DFT results

At the LDA level, the (100) surface of Y2O2Te in I4/mmm (7.8 Å film) shows a computed band gap of 0.8 eV. According to PBE, ReSSe in P-6m2, #187 has a computed band gap of 0.0 eV. Experiment gives ReSSe (alloy, P-1) an optical gap of 1.39 eV (exciton peak in optical absorption). According to HSE06, a film with its surfaces parallel to the (11-20) planes of Ca-Mg-Bi compound CaMg2Bi2 (thickness: approx. 10 Å) has a computed band gap of 1.1 eV. According to PBE0@PBE, monoclinic CsHSO4 has a computed band gap of 8.3 eV. At the PBE level, a free-standing 2D crystal of Sn3H (tin hydride) (outermost H replaced by F) (remark: doubtful: the gap is so narrow that the bands may be crossed or inverted) shows a computed band gap of 0.1 eV. At the PBEsol level, the (0001) surface plane of SiGe in R-3m, #166 (6.4 Å layer with hydrogen surface passivation) shows a computed band gap of 1.4 eV. When Si0.5Ge0.5 (alloy, amorphous) is measured, the optical gap is 1.43 eV (film, hydrogenated a-Si,Ge:H, about 50 at.% Ge, magnetron sputtered, Tauc plot). According to HSE06@PBE, Al2InGaP4 (aluminum indium gallium phosphide) in P-42m, #111 has a computed band gap of 2.3 eV. According to HSE06@PBE, a free-standing 2D crystal of W3S4Se2 in Cm, #8 (thickness of 2 layers) has a computed band gap of 1.7 eV. At the PBEsol level, the (001) surface plane of γ-TiCu in P4/nmm, #129 (film thickness 11.8 Å) shows a computed band gap of 0.0 eV. At the HSE06 level, TiO2 (titanium oxide) in Pnma, #62 shows a computed band gap of 4.8 eV. Experimentally, TiO2 (anatase, I41/amd) has a band gap of 3.2 eV. According to HSEsol, the (110) surface plane of CsKSe (cesium potassium selenide) in F-43m, #216 (film thickness 14.2 Å) has a computed band gap of 2.4 eV. According to r2SCAN+D3(BJ)-ATM, the (110) surface of TiWGe2Si2 in F222 (4.1 Å film) has a computed band gap of 0.0 eV. At the HSE06@PBE level, the (100) surface plane of B3N2P in Imm2, #44 (film thickness 4.1 Å) shows a computed band gap of 0.8 eV. According to PBEsol, BaCaMoWO8 in I-4 has a computed band gap of 3.7 eV. At the HSE06 level, the (110) surface plane of sphalerite (ZnS) (film thickness 11.4 Å) shows a computed band gap of 3.6 eV. When bulk ZnS (β, F-43m) is measured, the band gap is 3.6 eV (0 K). At the PBEsol level, the (0001) surface plane of ilmenite-type LiNbO3 (film thickness 18.9 Å) shows a computed band gap of 4.0 eV. As measured, bulk LiNbO3 (R3c) has a band gap of 4.0 eV (approximate).